Simulation summary

| Formula | Space group | Case | Method | Remark | Result | experimental value |
|---|---|---|---|---|---|---|
| monoclinic V<sub>2</sub>SnO<sub>6</sub> | C2/c | - | MACE-MPA-0 (machine-learned potential) | - | bulk modulus 81 GPa | - |
| orthorhombic Cu<sub>2</sub>O | Imma | +0.5% biaxial strain in the (010) plane | PBEsol | - | density of states within about 0.2 eV of the Fermi level 0.137 states/eV per atom; energy relative to the unstrained cell 0.043 meV/atom; mean in-plane stress, positive in tension 0.412 GPa | - |
| corundum-type V<sub>2</sub>O<sub>3</sub> | - | at 3 GPa | PBEsol | doubtful | volume 9.3 Å³ per atom | V2O3 (R-3c) at ambient pressure: volume = 9.86 Å³/atom (diffraction) |
| tetragonal NaBaAgHfS<sub>4</sub> | P-42<sub>1</sub>m | - | PBEsol | - | electron effective mass 0.60 electron masses | - |
| rhombohedral ordered IrBiTe<sub>0.25</sub>S<sub>0.75</sub> | R3 | - | r2SCAN | - | onset of strong absorption (10 per μm) 1.365 eV; reflectance at 589 nm 52.45 %; refractive index at 589 nm 4.821; extinction coefficient at 589 nm 2.583; refractive index at 193 nm 1.648; extinction coefficient at 193 nm 2.380 | - |
| tetragonal InVO<sub>4</sub> | I4<sub>1</sub>/a | +4.5% shear strain between [100] and [001] | r2SCAN | - | computed band gap 2.02 eV | - |
| TiCuSi | P63/mmc | - | HSE12s | - | density of states within about 0.2 eV of the Fermi level 0.293 states/eV per atom; shear modulus (Hill average) 88.57 GPa; Young's modulus (Hill average) 223.9 GPa; elastic constant C11 294.5 GPa; elastic constant C12 110.2 GPa; elastic constant C13 98.75 GPa | - |
| monoclinic C<sub>2</sub>H<sub>9</sub>N<sub>11</sub>O<sub>8</sub> | C2/c | at 2 GPa | rVV10 | doubtful: two programs disagree under rVV10 | electron effective mass 5.16 electron masses | - |
| tetragonal Fe<sub>6</sub>NiGe | P4/mmm | - | PET-OMat-S (machine-learned potential) | doubtful: it relaxed to a cell whose proportions differ from the given one's by over 8% | bulk modulus 148 GPa | - |
| cubic NiW | Pm-3m | - | HSE06 | - | computed band gap 0.00 eV | - |
| rhombohedral Sn<sub>2</sub>GeS<sub>6</sub> | R-3 | at 2 GPa | rev-vdW-DF2 | - | hole mass (harmonic mean over directions) 0.634 m_e | - |
| tetragonal PdNi<sub>2</sub>Si<sub>2</sub> | I4/mmm | - | SevenNet-0 (machine-learned potential) | - | elastic constant C11 150.3 GPa; elastic constant C12 218.9 GPa; elastic constant C13 171.6 GPa; elastic constant C33 237.3 GPa; elastic constant C44 -31.26 GPa | - |
| tetragonal CoRu<sub>2</sub>Ag | P4/mmm | - | PBEsol | - | density of states within about 0.2 eV of the Fermi level 1.304 states/eV per atom; mean Fermi velocity 3.105 10⁵ m/s; spin polarisation near the Fermi level -16.64 %; largest spin moment on one atom 0.713 μB; orbital moment of the most magnetic element 0.025 μB | - |
| cubic ZrCo<sub>7</sub> | Fm-3m | on the lattice of ZrIr7 | PBEsol | - | magnetic moment 1.28 μB per atom | - |
| tetragonal ZrFeSi | P4/nmm | - | MACE-MPA-0 (machine-learned potential) | doubtful: it relaxed to a cell whose proportions differ from the given one's by over 8% | volume 15.1 Å³ per atom | - |
| Rb2CdTiO4 | I-4 | - | r2SCAN | - | computed smallest direct gap 3.824 eV | - |